Q: What does rev-vdW-DF2 give for Bi1 Fe1 O3 (space group #99) ((001) in-plane biaxial strain of +3%)?
A: The magnetic moment is 0.00 μB/atom.
Experiment gives Bi1 Fe1 O3 (perovskite) a saturation moment per atom of 0.01 μB (in a saturating field, 5 K, weak ferromagnetism of canted antiferromagnet, epitaxial film, SQUID magnetometry).

Q: What does r2SCAN give for Fe1 La1 Si1 (space group #129) (at 10 gigapascals)?
A: The calculated band gap E_g is 0.00 eV.

Task: estimate the PBE result for Cd4 Se1 Te3 (space group #115).
Answer: cell volume per atom 34.8 A^3/atom

Task: estimate the PBEsol result for Mg1 O4 Si1 Zn1 (space group #24) (+0.5% [010] uniaxial strain).
Answer: first-shell Si bond distance (max.) 1.651 Å and mean lateral strain ε_lat -0.169 %

Q: What does PBEsol give for Cd4 Mg1 Se2 Te3 (space group #44)?
A: The cell volume per atom is 31.6 A^3/atom.

Q: What does PBE give for cubic HfO2 (space group Fm-3m)?
A: The cell volume per atom is 10.9 A^3/atom.
As measured, HfO2 (Fm-3m) has a volume of 11.15 Å³/atom (diffraction).

Q: What does PET-OMAD-S (machine-learned potential) give for ScInAlN3 (space group P3m1) (P3m1 order with 17% unlike pairs)?
A: The formation enthalpy is -1.01 eV atom⁻¹.

Q: What does SevenNet-l3i5 (machine-learned potential) give for B4 Cr1 Mo1 (space group #191) (+2.25% [1-100] uniaxial strain)?
A: The total energy per atom referenced to zero strain is 4.416 meV/atom and the σ_uniaxial (tensile > 0) is 7.531 GPa.

Task: estimate the HSE06@PBE result for Ga1 N2 Y1 (space group #156).
Answer: calculated band gap E_g 1.97 eV

Task: estimate the PBEsol result for marcasite RuP2 ((100) in-plane biaxial strain of +1.5%).
Answer: first-shell Ru bond distance (max.) 2.369 Å and lattice strain perpendicular to the (100) planes -0.966 %

Q: What does HSE06 give for As1 La1 (space group #216)?
A: The calculated direct band gap is 1.997 eV.

Task: estimate the PBEsol result for Ag1 In2 Li1 S4 (space group #82).
Answer: electron band mass 0.18 m0

Q: What does r2SCAN give for Hf2 O9 Sr3 Ti1 (space group #123)?
A: The electron band mass is 0.74 m0.

Task: estimate the PBE result for Hf5 N6 Ta1 (space group #38) ((001) in-plane biaxial strain of +1.6%).
Answer: first-shell Hf bond distance (max.) 2.316 Å and lattice strain perpendicular to the (001) planes -0.838 %

Task: estimate the PBE result for Al4 As1 P3 (space group #215) ((111) in-plane biaxial strain of +0.75%).
Answer: cell volume per atom 21.7 A^3/atom

Q: What does PBEsol give for B2 PdCu (space group Pm-3m) (at 3 GPa)?
A: The cell volume per atom is 12.8 A^3/atom.
Experimentally, PdCu (Pm-3m) at ambient pressure has a volume of 13.34 Å³/atom (diffraction).

Q: What does HSE06 give for Al1 Ga5 N6 (space group #187)?
A: The calculated direct band gap is 2.916 eV.

Q: What does MACE-MPA-0 (machine-learned potential) give for PtPdSi2 (space group Pmn21) (+0.8% biaxial strain in the (100) plane)?
A: The cell volume per atom is 15.0 A^3/atom.

Q: What does PBE give for Al1 Ga1 Ti2 (space group #123) (+1.5% [110] uniaxial strain)?
A: The cell parameter a is 2.837 Å, the lattice parameter c is 7.984 Å, the ρ is 4.973 g/cm^3, the average nearest-neighbor distance is 2.804 Å, the minimum first-shell coordination distance d_min of Ti is 2.793 Å and the first-shell Ti bond distance (max.) is 2.867 Å.

Q: What does r²SCAN+D3(BJ) give for Ge1 Mg2 O6 Sn1 (space group #9) ((100) in-plane biaxial strain of +0.5%)?
A: The calculated direct band gap is 2.845 eV.

Q: What does r2SCAN give for PtCuSn2 (space group P-3m1)?
A: The electronic DOS in a window of about ±0.2 eV centered on the Fermi energy is 0.336 states/eV per atom and the average electron speed at the Fermi level is 9.807 10⁵ m/s.

Q: What does PBEsol give for O5 Sb1 W1 (space group #62)?
A: The ρ is 5.476 g/cm^3, the average nearest-neighbor distance is 1.910 Å, the cell parameter a is 11.05 Å, the lattice constant b is 5.612 Å, the lattice parameter c is 7.538 Å and the average distance from the Sb site to its 4 nearest neighbors is 1.957 Å.

Q: What does PBE give for Dy1 La1 Ni10 (space group #71)?
A: The cell parameter a is 4.916 Å, the lattice constant b is 7.933 Å and the lattice parameter c is 8.523 Å.

Task: estimate the PBE result for double perovskite Sr2AlSbO6 (at 5 gigapascals).
Answer: electron band mass 0.30 m0

Task: estimate the PET-OMAD-S+D3(BJ) (machine-learned potential) result for sinoite (Si2N2O) (remark: without LO-TO splitting).
Answer: top zone-centre optical mode 1056 cm-1

Task: estimate the PBEsol result for Ni1 Ru1 Si2 (space group #123).
Answer: formation enthalpy -0.53 eV atom⁻¹

Task: estimate the r2SCAN result for ilmenite-type MgSnO3.
Answer: calculated band gap E_g 3.54 eV
Experiment gives MgSnO3 (phase not stated) an optical gap of 3.38 eV (film, direct allowed, spray-deposited from 1:1 Mg:Sn solution, annealed at 500 C, Tauc plot).

Task: estimate the PBEsol result for C4 Hf1 Mo2 Zr1 (space group #12).
Answer: cell parameter a 10.51 Å, lattice constant b 3.153 Å, lattice parameter c 5.468 Å, ρ 9.483 g/cm^3, average nearest-neighbor distance 2.204 Å and β (conventional cell) 99.98 degrees

Q: What does PBE give for Cu10 Sc1 Sr1 (space group #191) (-1.5% [0001] uniaxial strain)?
A: The cell parameter a is 5.108 Å, the lattice parameter c is 8.079 Å, the ρ is 6.987 g/cm^3, the average nearest-neighbor distance is 2.560 Å, the minimum first-shell coordination distance d_min of Sr is 2.949 Å and the first-shell Sr bond distance (max.) is 3.280 Å.

Q: What does PBEsol+D3(BJ) give for Ba1 O2 Sr1 (space group #166) (remark: without LO-TO splitting)?
A: The top zone-centre optical mode is 416 cm-1.

Q: What does PBEsol give for SnReTe4 (space group P2/m)?
A: The electronic DOS in a window of about ±0.2 eV centered on the Fermi energy is 0.438 states/eV per atom.

Q: What does r2SCAN give for TiVO4 (space group I-4m2) (remark: doubtful: it includes the strain energy of another functional's geometry)?
A: The formation enthalpy is -2.96 eV atom⁻¹.